Compound & Symmetry & Case & experiment & Theory & Result \\
\hline
Cu2HfIn & Fm-3m & - & - & r²SCAN & D_calc 10.91 g/cc; E_hull (compound itself excluded from the hull) -9 meV atom⁻¹; E_coh per atom 4.35 eV/atom; D(EF) 0.30 per eV per atom \\
Sr2NBr & R-3m & - & volume = 24.37 Å³/atom (diffraction) & r2SCAN+rVV10 & cell volume per atom 24.2 Å³/atom \\
Ga6Se7 (103) surface & P2_1/m & - & - & r2SCAN+rVV10 & γ_surf 0.28 J m-2 \\
wurtz-stannite Li2CdSnS4 & - & - & optical gap = 3.26 eV (diffuse-reflectance spectroscopy), band gap = 3.26 eV (orthorhombic) & HSE & calculated minimum vertical gap between the valence and conduction bands 3.10 eV; calculated fundamental gap including spin–orbit effects 3.08 eV \\
Pt7Sn8RuS8 & P1 & - & - & r²SCAN & largest local moment 0.82 μ_B; saturation magnetic polarisation Js 0.00 T; lowest energy among non-FM spin configurations, referenced to FM -13 meV per magnetic atom \\
Fe2WO6 & P42/mnm & (110) surface & - & r²SCAN & γ_surf 0.60 J m-2 \\
PmSe & Fm-3m & - & - & r²SCAN & compression modulus 81 GPa \\
Cs2PbO2 & P-1 & gap: G0W0 & - & the Bethe-Salpeter equation (on r2SCAN's bands, from G0W0's gap) & calculated excitation energy of the lowest bright exciton (using the G0W0 quasiparticle gap) 3.16 eV \\